Computed values

When Au₆GaAlF₁₂ (No. 166) is calculated with PET-MAD-S 1.6 (machine-learned potential), the volume is 14 Å^3/atom.
When KLi₂F₃ (No. 71) (at 4.5 GPa) is calculated with PET-OMAD-S+D3(BJ) (machine-learned potential), the volume is 11 Å^3/atom.
When GdBi (No. 225) ((111) plane strained biaxially by -0.8%) is calculated with PET-OMat-S (machine-learned potential), the volume is 33 Å^3/atom.
When TiCrAlC (No. 156) is calculated with SevenNet-l3i5 (machine-learned potential), the volume is 12 Å^3/atom.
We ran DFT (LDA) on CdIn₄As₄S (No. 160) ((10-10) plane strained biaxially by +1.5%) and found that its volume is 28 Å^3/atom.
We ran DFT (PBEsol) on HfZr₃O₈ (No. 38) (+1% [100] uniaxial strain) and found that its volume is 11 Å^3/atom.
When Al₂PAs (No. 160) (-0.5% [0001] uniaxial strain) is calculated with GFN1-xTB (tight binding), the volume is 21 Å^3/atom.
We ran PET-MAD-S 1.6 (machine-learned potential) on ZrHf3Si4 (Pm) and found that its volume is 17 Å^3/atom.
We ran DFT (r2SCAN) on InGa₂Al₂As₅ (No. 8) ((001) plane strained biaxially by +1%) and found that its volume is 24 Å^3/atom.
We ran DFT (PBE) on MgZn₃O₄ (No. 8) and found that its volume is 12 Å^3/atom.
When fcc Ir (No. 225) is calculated with DFT (PBE), the volume is 14 Å^3/atom. In the lab, it shows a volume of 14.15 Å³/atom (diffraction).
We ran DFT (r2SCAN) on HfTa₃C₄ (No. 221) (at 5 GPa) and found that its volume is 11 Å^3/atom.
When α-quartz GeO₂ (No. 154) is calculated with DFT (LDA), the volume is 13 Å^3/atom. Experiment gives it a volume of 13.54 Å³/atom (298 K, diffraction).
When Li₂Co₃BiO₈ (No. 166) is calculated with PET-MAD-S 1.6 (machine-learned potential), the volume is 10 Å^3/atom.
When Li₂Sr₂CTe (No. 31) is calculated with DFT (PBEsol), the volume is 22 Å^3/atom.
We ran MACE-MPA-0+D3(BJ) (machine-learned potential) on Sb₄S₃Se₃ (No. 26) (+3.6% [001] uniaxial strain) and found that its volume is 26 Å^3/atom.
We ran DFT (PBE) on Ga₂S₃ (No. 167) and found that its volume is 19 Å^3/atom. In the lab, Ga2S3 (Cc) shows a volume of 21.34 Å³/atom (294 K, diffraction).
We ran SevenNet-0 (machine-learned potential) on RuNi (No. 123) and found that its volume is 13 Å^3/atom.
We ran optB88-vdW on Cu6SbAsSe8 (Amm2) and found that its volume is 23 Å^3/atom.
When CdZn₃S₄ (No. 156) is calculated with DFT (r2SCAN), the volume is 21 Å^3/atom.
We ran DFT (PBEsol) on CdMgTe₂ (No. 123) and found that its volume is 27 Å^3/atom.
We ran RPBE on NbTaC (R3m) and found that its volume is 14 Å^3/atom.
We ran SevenNet-0 (machine-learned potential) on PtNiSi (No. 216) ((110) plane strained biaxially by +1.5%) and found that its volume is 14 Å^3/atom.
When SrCaTi₂O₆ (No. 123) is calculated with PET-OMat-S (machine-learned potential), the volume is 12 Å^3/atom.